We ran PBEsol+DMFT on TiRu2Ni (space group P4/mmm) (on the lattice of WRu2Ni) and found that its largest screened d-shell local moment in the paramagnetic phase is 0.142 Bohr magnetons, its largest unscreened (instantaneous) d-shell local moment is 1.573 Bohr magnetons and its quasi-particle mass in units of the bare band mass is 1.242.

When unstrained C9H5N (P-1) is measured, the volume is 11.57 Å³/atom (173 K, diffraction). When C9H5N (space group P-1) (-1.5% biaxial strain in the (001) plane) is calculated with rVV10, the volume is 11 Å3/atom.

We ran LDA on CaB2F8 (space group P-3m1) (-0.8% biaxial strain in the (0001) plane) (remark: doubtful: it relaxed to a cell whose proportions differ from the given one's by over 8%) and found that its electron effective mass is 1.05 m_e.

When Pb2Ge3O8 (space group C2/m) is calculated with HSE06, the calculated min. direct gap is 4.578 eV.

We ran GGA-PBEsol on Pb2GeS3 (space group Amm2) and found that its calculated min. direct gap is 0.661 eV.

When FeRuAg2O8 (space group I-4) is calculated with GGA-PBEsol, the density of states within about 0.4 eV of the Fermi energy is 0.324 states/eV per atom, the spin polarization around the Fermi energy is 28.50 % and the largest atomic spin magnetic moment is 0.930 Bohr magnetons.

We ran PBEsol+DMFT on Mn4Se2STe (space group I-42m) (on the lattice of Zn4Se2STe) and found that its largest screened d-shell local moment in the paramagnetic phase is 4.727 Bohr magnetons and its largest unscreened (instantaneous) d-shell local moment is 4.755 Bohr magnetons.

We ran revM06 on Mg2Hg3Se5 (space group I-4m2) (on the lattice of Mg2Hg3S5) and found that its calculated band gap is 3.0 eV.